First-principles data

Sr2BiH (P4/nmm, No. 129) by r2SCAN+rVV10 -> ΔE_f -1.0 eV per atom
Fe2CoIr (Imm2) by r2SCAN+rVV10 -> ΔE_f -0.1 eV per atom
LaNCl (C2/m, No. 12) by r2SCAN+rVV10 -> ΔE_f -2.0 eV per atom
PbFeO4 (P2/c, No. 13) by r2SCAN+U -> ΔE_f -1.1 eV per atom
Rb4Co3O8 (P-4, No. 81) by r2SCAN+U -> ΔE_f -1.2 eV per atom
magnesium selenite (P2_13, No. 198) by GGA-PBE -> ΔE_f -1.6 eV per atom; vs expt.: MgSeO3 (phase not stated): formation enthalpy = -900.34 kJ/mol, or -1.8663 eV/atom (298.15 K, solution calorimetry)
RbTlSe2 (I4/mcm, No. 140) by r2SCAN+rVV10 -> ΔE_f -0.8 eV per atom
KCrP2S7 (C2, No. 5) by r²SCAN -> ΔE_f -0.7 eV per atom
vanadium(III) bromide (R-3c, No. 167) by r2SCAN+U -> ΔE_f -0.9 eV per atom; vs expt.: VBr3 (R-3): formation enthalpy = -446 kJ/mol, or -1.156 eV/atom (298.15 K)
NiTi3Te6 (P-31c), no spin by r²SCAN -> ΔE_f -0.7 eV per atom
barium metatantalate (Fm-3m, No. 225) by r²SCAN -> ΔE_f -3.2 eV per atom
bismuth telluroiodide (R3m, No. 160) by r2SCAN+rVV10 -> ΔE_f -0.4 eV per atom; vs expt.: BiTeI (P3m1): formation enthalpy = -82.58 kJ/mol, or -0.2853 eV/atom (298 K, EMF data of Aliev and Babanly 2008)
CrMoO3 (R3c, No. 161) by r2SCAN+U -> ΔE_f -2.1 eV per atom
U2MoO7(PO4) (I-4m2, No. 119) by r²SCAN -> ΔE_f -2.7 eV per atom
SrAgTeCl (P4/nmm, No. 129) by r2SCAN+rVV10 -> ΔE_f -1.6 eV per atom
KCuZr2S4 (R-3m, No. 166) by r²SCAN -> ΔE_f -1.5 eV per atom
LiVTe2 (P-3m1, No. 164) by r²SCAN -> ΔE_f -0.8 eV per atom
KNaCaCl4 (Imma, No. 74) by r2SCAN+rVV10 -> ΔE_f -2.4 eV per atom
LuCoGe (Pnma, No. 62) by r²SCAN -> ΔE_f -0.6 eV per atom
RbSc(SO4)2 (R-3) by r²SCAN -> ΔE_f -2.2 eV per atom
Pt2MnAl (I4/mmm, No. 139) by GGA-PBE -> ΔE_f -0.7 eV per atom
Cs2Ta(O2)F5 (P1) by r²SCAN -> ΔE_f -3.0 eV per atom
HfZrAuZn (P4/nmm, No. 129) by r²SCAN -> ΔE_f -0.3 eV per atom
K4NdPt4 (I4/m, No. 87) by r²SCAN -> ΔE_f -0.2 eV per atom
Sc3Co2Sn (P-4m2) by r²SCAN -> ΔE_f -0.1 eV per atom
Ba2Cr2N5 (R-3m, No. 166) by r²SCAN -> ΔE_f -0.9 eV per atom
RbNa3SiO4 (C2/c) by r²SCAN -> ΔE_f -2.2 eV per atom
niobium pentoxide (Cmmm, No. 65), NSP calculation by r²SCAN -> ΔE_f -2.9 eV per atom; vs expt.: Nb2O5 (phase not stated): formation enthalpy = -1896.5 kJ/mol
CsAlSiS4 (I-4, No. 82) by r2SCAN+rVV10 -> ΔE_f -1.3 eV per atom
NaLi2As (Fm-3m, No. 225) by r2SCAN+rVV10 -> ΔE_f -0.7 eV per atom
BaSb2N4 (Pnma, No. 62) by r2SCAN+rVV10 -> ΔE_f 0.0 eV per atom
BaLuInBr6 (P-31c) by GGA-PBE -> ΔE_f -1.7 eV per atom